According to GGA-PBEsol, BaBiSe3 (space group C2/m) (remark: doubtful) has an average high-frequency dielectric constant of 12.29 and a direction-averaged n(0) of 3.506.

At the r²SCAN level, Sr2Ca2Mg2P2BiSb (space group Cm) (remark: doubtful) shows an average high-frequency dielectric constant of 8.255 and a direction-averaged n(0) of 2.873.

At the r²SCAN+D3(BJ)-ATM level, ordered Ba0.25Sr0.5Ca0.25O (space group P4/mmm) shows an average high-frequency dielectric constant of 3.643, a direction-averaged n(0) of 1.909 and a refractive index difference n_e − n_o of 0.001.

According to GGA-PBEsol, LaY5Sc2O12 (space group P1) has an average high-frequency dielectric constant of 4.256 and a direction-averaged n(0) of 2.063.

At the AM05 level, YNbO4 (yttrium niobate) (space group F-43m) shows an average high-frequency dielectric constant of 2.343, a direction-averaged n(0) of 1.531 and a refractive index difference n_e − n_o of 0.000.

At the GGA-PBEsol level, Ag2ScAlO4 (space group P-3m1) (1 + 1 superlattice) shows an average high-frequency dielectric constant of 6.058, a lattice thermal conductivity at room temperature, averaged over x, y and z of 18.60 W m-1 K-1, a phonon thermal conductivity κ_ph in the plane normal to c at room temperature of 16.91 W m-1 K-1, a direction-averaged lattice contribution to the thermal conductivity at room temperature with every element isotopically pure of 18.72 W m-1 K-1 and a direction-averaged n(0) of 2.461.

At the GGA-PBEsol level, MgGa4P4S (space group R3m) (remark: doubtful) shows an average high-frequency dielectric constant of 9.218 and a direction-averaged n(0) of 3.036.

According to GAM, Sr2HfPtO6 (space group C2/m) (+1.5% biaxial strain in the (001) plane) has an average high-frequency dielectric constant of 5.567 and a direction-averaged n(0) of 2.359.

According to GGA-PBEsol, ordered In0.25Al0.75Sb (space group I-42m) (+2% biaxial strain in the (100) plane, other dimensions held) (remark: doubtful) has an average high-frequency dielectric constant of 13.76 and a direction-averaged n(0) of 3.709.

According to r²SCAN, Cs2MgPbTe4 (space group I-42m) (remark: doubtful) has an average high-frequency dielectric constant of 6.502 and a direction-averaged n(0) of 2.550.

At the GGA-PBEsol level, MgBe3S2Te2 (space group R3m) (remark: doubtful) shows an average high-frequency dielectric constant of 6.512 and a direction-averaged n(0) of 2.552.

At the r²SCAN+D4 level, ordered Rb3AuI0.5Br1.5 (space group C2) (on the lattice of Cs6Au2IBr3) shows an average high-frequency dielectric constant of 2.579 and a direction-averaged n(0) of 1.606.

According to r²SCAN+D4, Cs4AgAuPAs (space group Cm) (remark: doubtful) has an average high-frequency dielectric constant of 6.225 and a direction-averaged n(0) of 2.495.

According to r²SCAN+D3(BJ)-ATM, AgInC4N4 (space group P-43m) has an average high-frequency dielectric constant of 2.191, a direction-averaged n(0) of 1.480 and a refractive index difference n_e − n_o of 0.000.

At the r²SCAN+D3(BJ)-ATM level, BeZn3Te4 (space group P-4m2) (+2.4% biaxial strain in the (100) plane, other dimensions held) shows an average high-frequency dielectric constant of 7.626 and a direction-averaged n(0) of 2.761.

According to GGA-PBEsol, ordered KLu2Ta0.5Nb0.5O6 (space group Cm) has an average high-frequency dielectric constant of 4.186 and a direction-averaged n(0) of 2.046.

According to GGA-PBEsol, RbBeSb (space group P-6m2) (remark: doubtful) has an average high-frequency dielectric constant of 7.890, a lattice contribution to the c-axis thermal conductivity at room temperature of 2.241 W m-1 K-1 and a direction-averaged n(0) of 2.809.

According to r²SCAN, CsRbTeF4Br2 (space group I-4m2) has an average high-frequency dielectric constant of 2.733, a direction-averaged n(0) of 1.653 and a refractive index difference n_e − n_o of 0.401.

According to r²SCAN, Mg2Zn4Se4STe (space group P1) has an average high-frequency dielectric constant of 5.660 and a direction-averaged n(0) of 2.379.

According to r²SCAN+D3(BJ)-ATM, MgSiS3 (space group R-3) has an average high-frequency dielectric constant of 6.489 and a direction-averaged n(0) of 2.547.

According to GGA-PBEsol, AuZn2AlTe4 (space group I-42m) (remark: doubtful) has an average high-frequency dielectric constant of 10.76, a lattice contribution to the c-axis thermal conductivity at room temperature of 2.057 W m-1 K-1 and a direction-averaged n(0) of 3.280.

At the r²SCAN level, CsCP (space group R3m) shows an average high-frequency dielectric constant of 2.509, a direction-averaged n(0) of 1.584 and a refractive index difference n_e − n_o of 0.191.

According to r²SCAN+D3(BJ)-ATM, MgAl2Se3S (space group Cm) has an average high-frequency dielectric constant of 4.790 and a direction-averaged n(0) of 2.188.

According to r²SCAN+D3(BJ), Na2Li2SnO4 (space group C2/m) (+1.5% uniaxial strain along [100]) has an average high-frequency dielectric constant of 2.944 and a direction-averaged n(0) of 1.716.

At the r²SCAN level, HP-bismuth oxide (+1.6% biaxial strain in the (0001) plane) shows an average high-frequency dielectric constant of 6.160, a direction-averaged n(0) of 2.482 and a refractive index difference n_e − n_o of 0.053. Experiment gives unstrained Bi2O3 (P21/c) a refractive index of 2.48 (at 580 nm).

According to GGA-PBEsol, LaYTl2Te4 (space group P2/m) (remark: doubtful) has an average high-frequency dielectric constant of 10.35 and a direction-averaged n(0) of 3.217.

At the GGA-PBEsol level, CaMg2AsP (space group P3m1) (1 + 1 superlattice) shows an average high-frequency dielectric constant of 8.644, a lattice thermal conductivity at room temperature, averaged over x, y and z of 5.285 W m-1 K-1, a phonon thermal conductivity κ_ph in the plane normal to c at room temperature of 5.620 W m-1 K-1, a lattice contribution to the c-axis thermal conductivity at room temperature of 4.616 W m-1 K-1, a direction-averaged lattice contribution to the thermal conductivity at room temperature with every element isotopically pure of 5.356 W m-1 K-1 and a direction-averaged n(0) of 2.940.

At the GGA-PBEsol level, NaAuI2 (space group P63/mmc) shows an average high-frequency dielectric constant of 3.501, a direction-averaged n(0) of 1.871 and a refractive index difference n_e − n_o of 0.517.

At the GGA-PBEsol level, columbite-type tin dioxide (remark: doubtful) shows an average high-frequency dielectric constant of 4.833 and a direction-averaged n(0) of 2.198. In the lab, SnO2 (P42/mnm) shows an electronic permittivity of 4.05 (average over crystal directions). In the lab, SnO2 (rutile, P42/mnm) shows a refractive index of 2.006.

At the GGA-PBEsol level, ordered Ba1.5Ca1.5SrTa2O9 (space group P-6) shows an average high-frequency dielectric constant of 3.857, a direction-averaged n(0) of 1.964 and a refractive index difference n_e − n_o of -0.127.

At the GGA-PBEsol level, Na2ZnGeSeS3 (space group Cm) (on the lattice of Na2ZnSnSeS3) (remark: doubtful) shows an average high-frequency dielectric constant of 4.907 and a direction-averaged n(0) of 2.215.

At the GGA-PBEsol level, MgCdZnSeS2 (space group C2) shows an average high-frequency dielectric constant of 5.785 and a direction-averaged n(0) of 2.405.